Computed values

crystal; space group; case; measured; theory; remark; calculated VBM–CBM gap [eV]
tetragonal Co4Fe3Ni; P-4m2; -; -; HSE06; -; 0.00
Mg2Zn3S4Se; I-4m2; -; -; HSE06; -; 3.59
Co7Ni5; Pmm2; +3% uniaxial strain along [001]; -; GGA-PBEsol; -; 0.00
TmZnIn; P63/mmc; -; -; HSE06; -; 0.00
ZnLuAlS4; I-4; -; -; LDA; -; 2.53
KLi3Ta4O12; Im-3; -; -; GGA-PBEsol; -; 3.01
monoclinic BaZrHf2O7; C2; on the lattice of BaZrTi2O7; -; DSH; -; 6.79
tetragonal NdCu2BiO2Se2; P4mm; -; -; HISS; doubtful: the run may have ended in a false, metastable or unconverged electronic or spin state; 0.00
orthorhombic BeZnSeTe; Pmm2; -3% biaxial strain in the (010) plane; -; DD-r2SCANH+SOC; -; 2.16
tetragonal SrHfO3; I4/mcm; -0.75% uniaxial strain along [110]; unstrained SrHfO3 (cubic perovskite, Pm-3m): band gap = 6.1 eV; r2SCAN0; -; 6.79
monoclinic ordered Al0.25Ga0.75SnS; Pm; -; -; OFR2; -; 0.00
orthorhombic MnRhAsO; Pmmn; spins 90° spiral; -; HSE06; -; 0.00
tetragonal ordered CaHf0.5Ti0.5O3; I4/m; +1.6% uniaxial strain along [100]; -; GW (G0W0 from r2SCAN); -; 4.82
tetragonal Sb2InSn; P4/mmm; -3% biaxial strain in the (001) plane, other dimensions held; -; HSE06; -; 0.00
CuAu-type NbIr; -; -0.8% biaxial strain in the (100) plane; unstrained NbIr (phase not stated): band gap = 0 eV (a metal, no gap); GGA-PBEsol; -; 0.00
monoclinic KAuCdS2; P2/c; +0.5% uniaxial strain along [100]; -; r2SCANh; -; 2.94
tetragonal LaCe2SnO; P4/mmm; -; -; PBEsol+U; -; 0.00
Ag4PbBi; F-43m; -; -; r2SCAN+SOC; -; 0.00
orthorhombic NaTaF3; Imma; -; -; HSE06; doubtful: the cells may be in different spin or electronic states, so their differences needn't come from the stated change; 0.00
tetragonal FePb2TaO6; I4/m; -; -; PBE0-1/3; not the ground state; 4.26
monoclinic Fe2Pt2PdNi2; C2/m; +1% uniaxial strain along [001]; -; GGA-PBEsol; -; 0.00
cubic indium(II) telluride (InTe); Fm-3m; +2% uniaxial strain along [110]; unstrained InTe (tetragonal TlSe-type, I4/mcm): band gap = 0.4 eV (77 K, scanning tunnelling spectroscopy); GGA-PBEsol; -; 0.00
monoclinic Pb2SnZnSe4; Pm; on the lattice of Pb2SnZnS4; -; HSE06; -; 1.17
tetragonal Ti2CrAg; P4/mmm; -; -; revTPSS; -; 0.00
monoclinic ordered YTa0.75Nb0.25O4; C2; -; -; HSE06; -; 5.29
tetragonal Mn2FeCoC4; I-4; -3.6% uniaxial strain along [001]; -; HSE06; -; 0.00
SnMgSSe; -; sheet, +0.75% biaxial strain in its plane; -; WC; -; 1.42
ScCuS2; R-3m; -; ScCuS2 (P3m1): band gap = 2.05 eV (powder, diffuse reflection spectroscopy); r²SCAN; -; 1.47
tetragonal Y4RuNi3; I4/mmm; I4/mmm order with 50% unlike pairs; -; HSE06; -; 0.00
K4NiPdS4; C2/m; -3.6% biaxial strain in the (001) plane, other dimensions held; -; HSE06; -; 2.26
La3PdNi2; P4/mmm; -; -; PBEsol+DMFT; -; 0.00
monoclinic ordered GaTe0.5Se0.25S0.25; Pm; +1% uniaxial strain along [010]; -; LDA; -; 0.25